DFT results

- ordered BaZr0.5Ti0.5O3 [Fm-3m]: DFT (r2SCAN) average volume per atom 13.8 Å³/atom
- Mg2PdAl [F-43m]: revPBE average volume per atom 17.2 Å³/atom
- CuBiAsCl [R3m], at 1 GPa: PET-OMAD-S+D3(BJ) (machine-learned potential) average volume per atom 24.4 Å³/atom
- Mn3IrAl3Sn [P-6m2]: DFT-PBE average volume per atom 14.3 Å³/atom
- RhNi2 [P-3m1]: DFT-PBE average volume per atom 12.2 Å³/atom
- YScGaN3 [Imm2]: DFT (r2SCAN) average volume per atom 12.0 Å³/atom
- KScHf2O6 [Amm2]: DFT (r2SCAN) average volume per atom 13.6 Å³/atom
- ordered Sn0.3125Ge0.0625Si0.625 [P2], (100)-plane biaxial strain: -1%: GFN1-xTB (tight binding) average volume per atom 24.2 Å³/atom
- CoNiGeSi [Pmn2_1]: revPBE average volume per atom 12.9 Å³/atom
- ordered Ba0.5Ca0.5HfO3 [P4/mmm]: LAK average volume per atom 14.2 Å³/atom
- 6H-ZnS [P6_3mc], -3% uniaxial strain parallel to [0001]: Stillinger-Weber (force field) average volume per atom 19.7 Å³/atom; vs experimental value: unstrained ZnS (4-layer polytype, P63mc): volume = 19.81 Å³/atom (diffraction)
- SrPbTi2O6 [Fm-3m]: PET-OMAD-S (machine-learned potential) average volume per atom 11.9 Å³/atom